{"formula": "Sn₂RhLa", "sg": "Cmcm", "xc": "DFT (r2SCAN)", "formation enthalpy [eV/atom]": -0.84}
{"formula": "Fe2H", "sg": "Pnnm", "xc": "DFT (PBE)", "maximum atomic magnetic moment μ_max [Bohr magnetons]": 1.61, "magnetization [T]": 0.00, "Fermi-level spin polarization magnitude [%]": 0.0, "min(E_non-FM) − EFM [meV per magnetic atom]": -2}
{"formula": "Au3In2Sn4", "sg": "Imm2", "xc": "DFT (r2SCAN)", "magnetic moment per atom [μ_B/atom]": 0.00}
{"formula": "RuCrSr₂O₆", "sg": "R3̄", "xc": "DFT (r2SCAN)", "maximum atomic magnetic moment μ_max [Bohr magnetons]": 2.15, "magnetization [T]": 0.00, "min(E_non-FM) − EFM [meV per magnetic atom]": -287}
{"formula": "orthorhombic germanium monosulfide", "sg": "Pnma", "xc": "a fit to the RPA's screening (on r2SCAN's bands)", "screening parameter μ [Å⁻¹]": 1.24}
{"formula": "Ru₃Pr₃I", "sg": "R3̄m", "xc": "DFT (PBEsol)", "remark": "4f moments left out", "magnetic moment per atom [μ_B/atom]": 0.00}
{"formula": "RbBe2PS", "sg": "Amm2", "xc": "DFT (r2SCAN)", "density [g/cm³]": 2.78, "energy relative to the most stable decomposition products [meV per atom]": 37}
{"formula": "NiOsO₄H", "sg": "P2₁", "xc": "a study of an altermagnet's splitting in HSE06 (with r2SCAN+U's k-mesh correction)", "remark": "from a coarse k-mesh", "average altermagnetic spin splitting (HSE06) [eV]": 0.059}
{"formula": "alpha-Cu₂BaSe₂", "measured": "band gap 1.8 eV (powder, 295 K, diffuse reflectance)", "xc": "HSE06 with spin-orbit coupling", "calculated band-gap energy [eV]": 1.65}
{"formula": "KOH·2H2O", "sg": "P42mc", "measured": "KOH(H2O)2 (phase not stated): formation enthalpy -251.2 kcal/mol (298.15 K)", "xc": "r2SCAN+rVV10", "formation enthalpy [eV/atom]": -1.22}
{"formula": "K2Fe2O5", "sg": "C2/m", "xc": "r2SCAN+U", "density [g/cm³]": 3.58, "energy relative to the most stable decomposition products [meV per atom]": 107}
{"formula": "VTiSr₂O₆", "sg": "P4/mbm", "xc": "r2SCAN+U", "formation enthalpy [eV/atom]": -3.20}
{"formula": "GaIr₂Nb₂Sb", "sg": "I4̄2d", "xc": "DFT (r2SCAN)", "calculated band-gap energy [eV]": 0.55}
{"formula": "Ru3Ga2Ge3", "sg": "P-4n2", "xc": "DFT (r2SCAN)", "formation enthalpy [eV/atom]": -0.37}
{"formula": "Hg₂Mg", "sg": "I4/mmm", "xc": "DFT (r2SCAN)", "shear modulus μ [GPa]": 12, "modulus of elasticity in tension [GPa]": 33}
{"formula": "Mg₂SBr₂", "sg": "R3̄m", "xc": "r2SCAN+rVV10", "magnetic moment per atom [μ_B/atom]": 0.00}